{"compound": "rhombohedral PbZn₄SSe₄", "space_group": "R3m, No. 160", "method": "DFT (PBEsol)", "remark": "without LO-TO splitting", "highest zone-center phonon frequency [cm-1]": 289}
{"compound": "2H-MoTe2", "space_group": "P63/mmc", "system": "+0.5% uniaxial strain along [11-20]", "measured": "unstrained MoTe2 (P63/mmc): highest zone-centre phonon = 290 cm⁻¹ (micro-Raman)", "method": "r2SCAN+rVV10", "remark": "without LO-TO splitting", "highest zone-center phonon frequency [cm-1]": 292}
{"compound": "L12 CrPt₃", "system": "+1.5% biaxial strain parallel to (110)", "method": "r2SCAN meta-GGA", "remark": "without LO-TO splitting", "highest zone-center phonon frequency [cm-1]": 208}
{"compound": "tetragonal Na₂HgSiS₄", "space_group": "I4̄2m, No. 121", "system": "lattice parameters set to Na₂HgSiSe₄ values", "method": "HISS", "remark": "without LO-TO splitting", "highest zone-center phonon frequency [cm-1]": 495}
{"compound": "orthorhombic AlO", "space_group": "Imm2, No. 44", "method": "SG4", "remark": "without LO-TO splitting", "highest zone-center phonon frequency [cm-1]": 696}
{"compound": "orthorhombic In₄GaPAs₄", "space_group": "Imm2, No. 44", "system": "-0.8% uniaxial strain parallel to [010]", "method": "DFT (PBEsol)", "remark": "without LO-TO splitting", "highest zone-center phonon frequency [cm-1]": 313}
{"compound": "monoclinic Fe₂Pt₃Co", "space_group": "C2/m, No. 12", "method": "EAM (force field)", "remark": "without LO-TO splitting", "highest zone-center phonon frequency [cm-1]": 238}
{"compound": "rhombohedral ScGaCO", "space_group": "R3̄m, No. 166", "method": "SevenNet-0 (machine-learned potential)", "remark": "without LO-TO splitting", "highest zone-center phonon frequency [cm-1]": 580}
{"compound": "MgCd4S2Se3", "space_group": "R3m", "method": "PET-MAD-S 1.6+D3(BJ) (machine-learned potential)", "remark": "without LO-TO splitting", "highest zone-center phonon frequency [cm-1]": 332}
{"compound": "orthorhombic ScVB₄", "space_group": "Immm, No. 71", "method": "DFT (PBEsol)", "remark": "without LO-TO splitting", "highest zone-center phonon frequency [cm-1]": 913}
{"compound": "trigonal ZrNb₂Te₆", "space_group": "P3̄1m, No. 162", "method": "r2SCAN+rVV10", "remark": "without LO-TO splitting", "highest zone-center phonon frequency [cm-1]": 246}
{"compound": "trigonal Ba₃SrTa₂O₉", "space_group": "P3̄m1, No. 164", "system": "+2.4% (101̄0) biaxial strain, out-of-plane dimension fixed", "method": "PET-OMat-S (machine-learned potential)", "remark": "without LO-TO splitting", "highest zone-center phonon frequency [cm-1]": 780}
{"compound": "NiRu", "space_group": "Pm-3m", "system": "on the lattice of NiMn", "method": "HSE06 hybrid DFT", "remark": "doubtful; without LO-TO splitting", "highest zone-center phonon frequency [cm-1]": 244}
{"compound": "tetragonal Y₂IrPdC", "space_group": "P4/mmm, No. 123", "method": "PET-OMat-S (machine-learned potential)", "remark": "without LO-TO splitting", "highest zone-center phonon frequency [cm-1]": 882}
{"compound": "tetragonal Ba₂ZrSnO₆", "space_group": "I4/m, No. 87", "method": "DFT (PBEsol)", "remark": "without LO-TO splitting", "highest zone-center phonon frequency [cm-1]": 771}
{"compound": "Au2HgSiS2Se2", "space_group": "C2", "method": "HSE06 hybrid DFT", "remark": "without LO-TO splitting", "highest zone-center phonon frequency [cm-1]": 497}
{"compound": "CuPt-type Ga₂AsSb", "method": "r2SCAN meta-GGA", "remark": "without LO-TO splitting", "highest zone-center phonon frequency [cm-1]": 252}
{"compound": "Sr2ScNbO6", "space_group": "R-3", "method": "r2SCAN+D3(BJ)-ATM", "remark": "without LO-TO splitting", "highest zone-center phonon frequency [cm-1]": 828}
{"compound": "Sr2AlAsO6", "space_group": "Fm-3m", "system": "+1% uniaxial strain along [111]", "method": "DFT (PBEsol)", "remark": "without LO-TO splitting", "highest zone-center phonon frequency [cm-1]": 781}
{"compound": "tetragonal RbLiZnO₂", "space_group": "I4̄m2, No. 119", "method": "DFT (PBEsol)", "remark": "without LO-TO splitting", "highest zone-center phonon frequency [cm-1]": 529}
{"compound": "tetragonal Fe₂CoGe", "space_group": "P4/mmm, No. 123", "system": "+1% (100) biaxial strain, out-of-plane dimension fixed", "method": "PET-OMat-S (machine-learned potential)", "remark": "without LO-TO splitting", "highest zone-center phonon frequency [cm-1]": 264}
{"compound": "Li2CdSnS3Se", "space_group": "Cm", "method": "DFT (PBEsol)", "remark": "without LO-TO splitting", "highest zone-center phonon frequency [cm-1]": 384}
{"compound": "ReFePd", "space_group": "P3m1", "system": "on the lattice of ReFeNi", "method": "PET-OMat-S (machine-learned potential)", "remark": "without LO-TO splitting", "highest zone-center phonon frequency [cm-1]": 328}
{"compound": "tetragonal Ti₂WIn", "space_group": "P4/mmm, No. 123", "system": "+2% uniaxial strain parallel to [110]", "method": "r2SCAN meta-GGA", "remark": "without LO-TO splitting", "highest zone-center phonon frequency [cm-1]": 293}